Task: estimate the r²SCAN result for SrPd2As2(116) (No. 139).
Answer: surface energy γ 0.82 J m⁻²

Task: estimate the r²SCAN result for Ta2NbB6 (No. 166).
Answer: net magnetization 0.00 Bohr magnetons per atom

Q: What does HSE give for BeTi(AsO4)2 (I-4)?
A: The calculated minimum direct band gap is 5.27 eV, the calculated band gap including spin-orbit coupling is 5.27 eV, the mass per unit volume is 2.84 g/cm³ and the energy relative to competing phases is 27 meV per atom.

Q: What does an optimally tuned hybrid with spin-orbit coupling give for K2ZrO2(O2) (Cmcm)?
A: The calculated E_g is 5.96 eV.

Q: What does an optimally tuned hybrid (PBE-based, with a spin-orbit correction) give for HgZnBeTe3 (No. 20)?
A: The calculated optimally tuned hybrid-functional separation between the lowest direct gap and the fundamental gap is 0.00 eV.

Task: estimate the r2SCAN+rVV10 result for Ba2P (No. 225).
Answer: formation energy per atom -1.04 eV atom⁻¹

Task: estimate the G0W0 with spin-orbit coupling result for Ga6SnO10F2 (No. 12).
Answer: calculated E_g 4.53 eV

Task: estimate the r²SCAN result for K5InMo4O16 (No. 15).
Answer: formation energy per atom -2.23 eV atom⁻¹

Task: estimate the a search for surface states (r2SCAN) result for MgGa2Te4 (No. 82).
Answer: calculated extension of empty surface states into the gap from the conduction band edge 0.00 eV, calculated intrusion of filled surface bands into the bulk gap 0.58 eV and calculated combined extension of occupied and unoccupied surface states into the gap 0.58 eV

Q: What does r2SCAN+rVV10 give for trinickel phosphide (No. 62)?
A: The bulk modulus B is 223 GPa.
Experimentally, Ni3P (I-4) has a bulk modulus of 195 GPa (295 K, synchrotron XRD in a diamond anvil cell with neon).

Q: What does r²SCAN give for the (10-11) surface of ZrVZn4 (P63mc)?
A: The surface energy γ is 1.81 J m⁻².

Task: estimate the DD-RSH-CAM with spin-orbit coupling result for La3Bi9O16(NO3)4 (No. 25).
Answer: calculated E_g 3.52 eV

Q: What does r²SCAN give for CsNdZnTe3 (No. 63)?
A: The mass per unit volume is 5.20 g/cm³ and the energy relative to competing phases is -10 meV per atom.
Measurements on it find a density of 5.45 g/cm³ (orthorhombic, 153 K, calculated from X-ray cell).

Task: estimate the vdW-DF-cx result for 3R-niobium disulphide.
Answer: net magnetization 0.00 Bohr magnetons per atom

Q: What does r²SCAN give for K2Mo3Te4 (Pm-3m)?
A: The mass per unit volume is 5.03 g/cm³, the energy relative to competing phases is 140 meV per atom and the E_coh is 3.62 eV atom⁻¹.

Q: What does r2SCANh give for Na2IrN (No. 63)?
A: The net magnetization is 0.00 Bohr magnetons per atom.

Task: estimate the r²SCAN result for Ca3Hf7C5O3N2 (No. 123).
Answer: formation energy per atom -1.86 eV atom⁻¹

Q: What does r²SCAN give for MgPd2Sn (No. 139)?
A: The mass per unit volume is 8.83 g/cm³, the energy relative to competing phases is 11 meV per atom, the E_coh is 3.95 eV atom⁻¹ and the density of states at the Fermi level is 0.30 per eV per atom.

Q: What does the study of a defect (r2SCAN, against HSE06's band edges) give for S on Cl's site in Cs2MgGeCl6 (Amm2)?
A: The ΔE_f of the defect at midgap under optimal growth conditions for its formation is -0.11 eV.

Q: What does r²SCAN give for Zr4TcPd11 (No. 139)?
A: The bulk modulus B is 185 GPa.

Q: What does r²SCAN give for Ba4Nb2O9(100) (No. 13)?
A: The surface energy γ is 0.59 J m⁻².

Q: What does r2SCAN+rVV10 give for BaPd2Bi2(013) (No. 11)?
A: The surface energy γ is 0.82 J m⁻².

Q: What does r²SCAN give for Li11Mg6Al15As4Se8S20 (No. 111)?
A: The modulus of elasticity in shear is 24 GPa and the elastic modulus is 62 GPa.

Q: What does r2SCAN+rVV10 give for NaBa2La2Zn12 (No. 139)?
A: The weighted surface energy of the Wulff shape is 0.60 J m⁻², the proportion of the equilibrium particle surface occupied by the dominant facet type is 56 %, the flatness of the equilibrium crystal shape is 2.79, the elongation of the Wulff shape is 1, the sphericity (Wulff construction) is 0.78 and the formation energy ΔE_f for a 5 nm crystallite is -0.146 eV atom⁻¹.

Q: What does r²SCAN give for MgBeSi2N4 (No. 7)?
A: The mean atomic volume is 9.5 A^3/atom.

Task: estimate the r²SCAN result for Hg5Cd5Te2S8 (No. 4).
Answer: modulus of elasticity in shear 15 GPa and elastic modulus 41 GPa

Q: What does r²SCAN give for monoclinic magnesium tungsten oxide(010)?
A: The E_vac − E_VBM is 7.31 eV.

Task: estimate the r²SCAN result for the (331) surface of Eu2Pt2O7 (Fd-3m).
Answer: surface energy γ 1.51 J m⁻²

Task: estimate the r2SCANh result for HfPtGe (No. 186).
Answer: net magnetization 0.00 Bohr magnetons per atom

Task: estimate the r2SCAN+rVV10 result for Ga6Te5Se (No. 2).
Answer: formation energy per atom -0.45 eV atom⁻¹

Q: What does r²SCAN give for MgRhIn2(021) (No. 63)?
A: The vacuum work function is 3.32 eV.

Q: What does r²SCAN give for MoFeGe (No. 216)?
A: The calculated minimum direct band gap is 0.85 eV.